compound & space group & system & functional & remark & result & experiment \\
\hline
Li2AgNbO4 & I-42m & - & HSE06 & - & theoretical least direct gap 4.36 eV & - \\
MnFeO$_{3}$ & Cc & - & HSE06 & - & theoretical least direct gap 2.81 eV; density 5.22 g/cm³ & MnFeO3 (bixbyite, Ia-3): density = 4.945 g/cm³ \\
RbGd2F7 & Fd-3m & - & PBE & - & volume 18 Å³/atom & - \\
SrIn$_{2}$Ta$_{2}$O$_{7}$ & I4/mmm & - & HSE06 & - & theoretical band gap 2.3 eV & - \\
potassium iodate (KIO$_{3}$) & R3 & - & r²SCAN & - & formation energy -1.0 eV/atom & KIO3 (P1): formation enthalpy = -501.4 kJ/mol (298 K) \\
CrClF & Pmmn & - & PBE & - & formation energy -1.5 eV/atom & - \\
Ir$_{5}$Se$_{6}$Br$_{3}$ & P1 & - & HSE06 & - & theoretical band gap 1.0 eV & - \\
CaNi$_{2}$Rh$_{3}$ & P6/mmm & - & PBE & - & volume 16 Å³/atom & - \\
double perovskite Ba2CdWO6 & Fm-3m & gap: HSE06 & the Bethe-Salpeter equation (on r2SCAN's bands, from HSE06's gap) & - & photon energy of the first bright exciton (counted from HSE06's gap) 3.97 eV & - \\
Ba$_{3}$VO$_{3}$(BO$_{3}$) & P$\bar{1}$ & - & r2SCAN+U & - & volume 17 Å³/atom & - \\
SrCaSe$_{2}$ & R$\bar{3}$m & - & r2SCAN+rVV10 & - & density 4.23 g/cm³; energy above competing phases 10 meV/atom; cohesive energy 4.74 eV/atom & - \\
LiSr$_{2}$AlO$_{4}$ & I$\bar{4}$ & - & HSEsol & - & volume 13 Å³/atom & - \\
CsNiCrF$_{6}$ & Imma & - & r2SCAN+U & - & formation energy -2.9 eV/atom & - \\
HfRhSn & P$\bar{6}$2c & - & PBE & - & volume 19 Å³/atom & - \\
MnOF$_{2}$·2H$_{2}$O & C2/m & - & r2SCAN+rVV10 & - & density 2.97 g/cm³; energy above competing phases 62 meV/atom; cohesive energy 3.90 eV/atom & - \\
Li4NCl & R-3m & - & HSE06 & - & theoretical least direct gap 3.08 eV & - \\
P$_{2}$TeO$_{7}$ & P2$_{1}$ & - & HSE06 & - & theoretical band gap 5.6 eV & - \\
Na$_{2}$ZnGeO$_{4}$ & Pc & - & HSE06 & - & theoretical least direct gap 4.62 eV; density 3.84 g/cm³; energy above competing phases -25 meV/atom & - \\
BaBOF3 & Cc & - & r²SCAN & - & volume 13 Å³/atom & BaBOF3 (Pnma): volume = 14.17 Å³/atom (diffraction) \\
FrYV$_{2}$O$_{7}$ & R3m & - & r²SCAN & - & volume 20 Å³/atom & - \\
ScSn$_{2}$NbO$_{6}$ & R3m & - & r²SCAN & - & volume 14 Å³/atom & - \\
AuCu3-type PuPt$_{3}$ & - & - & PBE & - & net magnetic moment 1.1 μB/atom & - \\
KPF6 & P63/m & - & r²SCAN & - & volume 14 Å³/atom & KPF6 (Pa-3): volume = 14.32 Å³/atom (diffraction) \\
Sr$_{4}$Sn$_{3}$VO$_{12}$ & P1 & - & r2SCAN+U & the magnetic order is undecided & net magnetic moment 0.1 μB/atom & - \\